In<sub>2</sub>MnHfTiS<sub>6</sub> (C2, #5) was studied in AM05, where its largest local spin magnetic moment μ<sub>spin</sub> equals 4.120 μ_B.
Within DFT-PBEsol, a Gd<sub>2</sub>Tl(11-20) slab (P6<sub>3</sub>/mmc, #194) (5.4 Å thin film) (remark: doubtful: the result may have an error that comes from the set-up or the analysis) is found to have a largest local spin magnetic moment μ<sub>spin</sub> of 7.376 μ_B.
Within GAM, ZnFePO<sub>5</sub> (P-1, #2) is found to have a largest local spin magnetic moment μ<sub>spin</sub> of 3.978 μ_B.
Na<sub>2</sub>MnTeO<sub>6</sub> (R3, #146) was studied in MS-B86bl, where its largest local spin magnetic moment μ<sub>spin</sub> equals 2.751 μ_B.
Within LMBJ, SrCuF<sub>4</sub> (I4/mcm, #140) is found to have a largest local spin magnetic moment μ<sub>spin</sub> of 0.869 μ_B.
Within DFT (r2SCAN), CrMnSb2O8 (Cmmm) (remark: not the ground state) is found to have a largest local spin magnetic moment μ<sub>spin</sub> of 3.485 μ_B.
K2NiF4-type Sr<sub>2</sub>CrO<sub>4</sub> was studied in hybrid DFT (HSE06), where its largest local spin magnetic moment μ<sub>spin</sub> equals 1.758 μ_B.
When CuWO4 (triclinic cuproscheelite, P-1) is measured, the ordered moment is 0.67 μB (for Cu). copper(II) tungstate (P2<sub>1</sub>/c, #14) was studied in DFT (LDA) (remark: not the ground state), where its largest local spin magnetic moment μ<sub>spin</sub> equals 0.001 μ_B.
MgCdCoAs2O8 (P1) was studied in TASK, where its largest local spin magnetic moment μ<sub>spin</sub> equals 2.728 μ_B.
NdBi<sub>2</sub>O<sub>4</sub>I (P4/mmm, #123) was studied in AM05+U, where its largest local spin magnetic moment μ<sub>spin</sub> equals 2.867 μ_B.
Within DFT (r2SCAN), BaCoS<sub>2</sub>O<sub>8</sub> (C2/m, #12) is found to have a largest local spin magnetic moment μ<sub>spin</sub> of 2.738 μ_B and a median ħω of optical transitions of 12.39 eV.
Within DFT-PBEsol, a (001)-oriented film of ferrous fluoride (~10 Å thick, outermost F replaced by Cl) is found to have a largest local spin magnetic moment μ<sub>spin</sub> of 3.563 μ_B.